DFT results

[r²SCAN] LiLa3MnO7(001) (P2_1/m): surface energy = 1.0 J m⁻²
[phonons alone in r2SCAN, at 300 K] YZr2N3 (Immm): electron MFP at 300 K (r²SCAN, incl. SOC correction if any) = 6.0 nm, ρph(300 K) from r2SCAN with any SOC correction = 17.59 μΩ-cm
[HSE] Mn2Te3O8 (C2/c): calculated energy band gap = 3.6 eV
[r2SCAN+rVV10] Ca4ZnSe5(11-23) (R3m): surface energy = 0.5 J m⁻²
[anisotropic Eliashberg theory in r2SCAN] Nb5Ge (Cmmm): anisotropic Eliashberg Tc (r2SCAN, with any spin-orbit correction) = 2.1 K
[HSE] zircon-type tantalum borate: calculated energy band gap = 5.2 eV
[Boltzmann equation in r2SCAN, with Hg's mass set to 24.3] Hg2SnSiP4 (I-4), temperature: 300, mass of: Hg, mass: 24.3: average lattice thermal conductivity at 300 K (BTE, r2SCAN) with the atomic mass of one element changed = 7.18 W/m-K, maximum directional κL at 300 K from the r2SCAN phonon Boltzmann transport equation with one element's mass modified = 7.32 W/m-K, minimum over directions of the lattice thermal conductivity κl at 300 K from r2SCAN Boltzmann transport with mass substitution on one element = 6.90 W/m-K, lattice thermal conductivity anisotropy κ_max/κ_min at 300 K with one element's mass changed (BTE, r2SCAN) = 1.06, κ_lat (avg., isotopically pure, 300 K, r2SCAN-BTE, mass of one element modified) = 7.27 W/m-K, average frequency-normalised phonon broadening at 300 K from Boltzmann transport in r2SCAN with a modified mass for one element = 2.22 %
[r²SCAN] SrNiSn2 (Cmcm): shear modulus μ = 32 GPa, elastic modulus = 83 GPa
[r²SCAN] tetragonal barium magnesium disilicate: lattice thermal conductivity along the most conductive direction at 300 K (r2SCAN) = 4.10 W/m-K
[r2SCAN, quasi-harmonic to first order] ScNi2 (Fd-3m): direction-averaged linear expansion coefficient αL(300 K) computed with the r2SCAN functional = 11.0 ×10⁻⁶ K⁻¹, average linear thermal expansion coefficient from 300 to 1000 K calculated with r2SCAN = 11.8 ×10⁻⁶ K⁻¹, average Grüneisen parameter at 300 K (r2SCAN) = 1.72, r2SCAN thermal pressure coefficient at 300 K = 5.02 MPa/K
[r²SCAN] Ca6HfO8 (Fm-3m): a-axis lattice thermal conductivity at 300 K (r2SCAN, phonon BTE) = 7.56 W/m-K, phonon thermal conductivity along b at 300 K from r²SCAN Boltzmann transport calculations = 7.56 W/m-K, lattice contribution to the c-axis thermal conductivity at 300 K from Boltzmann transport theory at the r2SCAN level = 7.56 W/m-K, phonon mean free path at 50% cumulative lattice thermal conductivity at 300 K (BTE, r2SCAN) = 52.5 nm, Tr(κL)/3 of the isotopically pure material at 300 K (BTE, r2SCAN functional) = 7.62 W/m-K, Γ_4ph/Γ_total of heat-carrying phonons at 300 K (r2SCAN, BTE) = 3.8 %
[HSE06+D3] Ga2Se3 (P-3m1): volume per atom = 21 Å³ per atom [lab value: Ga2Se3 (Cc): volume 24.56 Å³/atom (diffraction)]
[r²SCAN] Tl2SeCl6(110) (Fm-3m): surface energy = 0.1 J m⁻²
[r²SCAN] Ti3Nb2C4 (C2/m): magnetization M = 0.0 Bohr magnetons per atom
[r²SCAN] Sc6AsSe5(10-1) (C2/m): work function = 3.1 eV
[r2SCANh] RbCuO2 (Cmcm): enthalpy of formation = -1.1 eV per atom